Simulation summary

* MnCoS<sub>2</sub> in R-3m, -2% [0001] uniaxial strain: TPSS net magnetization 1.40 μB per atom
* Fe<sub>6</sub>GeAs in R-3m, lattice parameters set to Ru<sub>6</sub>GeAs values: DFT (PBE) net magnetization 1.87 μB per atom
* CdI2-type MnI<sub>2</sub>: LDA+U (remark: not the ground state) net magnetization 1.67 μB per atom
* VSnS<sub>4</sub> in P-3m1, +1% [1-100] uniaxial strain: DFT-LDA net magnetization 0.17 μB per atom
* CrCoSeTe in P3m1: DFT-LDA net magnetization 1.09 μB per atom
* V3SiO8 in I222: r2SCAN meta-GGA net magnetization 0.25 μB per atom
* TiVO<sub>4</sub> in I-4m2: DFT (PBE) net magnetization 0.17 μB per atom
* TaVS<sub>2</sub>Se<sub>2</sub>, 2D form, lattice parameters set to TaNbS<sub>2</sub>Se<sub>2</sub> values: WC net magnetization 0.24 μB per atom
* CrTiCN in Pmmm, +1.2% biaxial strain in the (001) plane: DFT (PBE) net magnetization 0.00 μB per atom
* Mn<sub>2</sub>CoAgSb<sub>2</sub> in R3m, -1% [11-20] uniaxial strain: DFT (PBE) net magnetization 1.34 μB per atom
* Ti<sub>4</sub>CrC<sub>5</sub> in R-3m, -1% biaxial strain parallel to (0001): LAK net magnetization 0.16 μB per atom
* GdCo<sub>2</sub>Al<sub>9</sub> in P6/mmm: PBE+U net magnetization 0.63 μB per atom
* Hf3V2S2Se8 in P3m1: optB88-vdW net magnetization 0.14 μB per atom
* AlVO<sub>2</sub>Se<sub>2</sub> in P-6m2: PBE+D3(BJ) (remark: doubtful) net magnetization 0.07 μB per atom
* Co<sub>2</sub>Ge in Pnma: DFT-LDA net magnetization 0.47 μB per atom
* MnCoNiGe in F-43m: revPBE net magnetization 1.20 μB per atom; vs lab value: MnCoNiGe (alloy, Fm-3m): saturation moment per atom 1.025 μB (5 K, magnetisation isotherm to 50 kOe)
* KCoO<sub>2</sub> in Cmme: LDA+U net magnetization 0.00 μB per atom
* MoSn2S6 in C2/m, -3.6% biaxial strain in the (001) plane: HSE06 hybrid DFT net magnetization 0.22 μB per atom
* MnVO4 in P21/c: rSCAN net magnetization 0.67 μB per atom
* SnReS<sub>2</sub>Te<sub>2</sub> in P-6m2: PBE+D3(BJ) net magnetization 0.06 μB per atom
* cubic SrRuO3 in Pm-3m: DFT (PBEsol) (remark: doubtful) net magnetization 0.28 μB per atom; vs lab value: SrRuO3 (Pnma): net moment 0.324 μB/atom (roughly, extrapolated to 0 K, by SQUID magnetometry, on a single crystal)
* VMn<sub>7</sub>C<sub>2</sub> in P4/mmm: vdW-DF-C09 (remark: doubtful) net magnetization 0.00 μB per atom
* LaBiFe<sub>2</sub>O<sub>6</sub> in R32, ferromagnetic configuration: DFT (PBEsol) net magnetization 0.58 μB per atom
* La<sub>2</sub>FeScO<sub>6</sub> in R-3, +3% [0001] uniaxial strain: rSCAN net magnetization 0.50 μB per atom
* KLaRu<sub>2</sub>Se<sub>6</sub> in P4/mmm: vdW-DF-cx (remark: doubtful) net magnetization 0.19 μB per atom
* Rb2KMnO3 in C2/m: r2SCAN meta-GGA net magnetization 0.00 μB per atom
* FePd<sub>2</sub>Pt in Pmmm: DFT (PBEsol) net magnetization 0.99 μB per atom
* L10 FeNi, +2% biaxial strain in (001), no Poisson relaxation: AM05 net magnetization 1.62 μB per atom; vs lab value: unstrained Fe0.5Ni0.5 (alloy, Fm-3m): saturation moment per atom 1.56 μB (single crystal, 300 K, disordered, volume magnetization)
* CoPt2Ni in Cmmm, +1.5% biaxial strain in the (100) plane, other dimensions held: DFT (PBE) (remark: not the ground state) net magnetization 0.00 μB per atom
* CoCuAl<sub>2</sub> in P4/mmm: AM05 net magnetization 0.05 μB per atom
* CoNb2O6 in P42/mnm: DFT-LDA net magnetization 0.33 μB per atom
* La<sub>3</sub>FeAl<sub>2</sub>O<sub>9</sub> in P4/mmm: r2SCAN meta-GGA (remark: doubtful: the k-mesh, or the interpolation on it, may be too coarse) net magnetization 0.31 μB per atom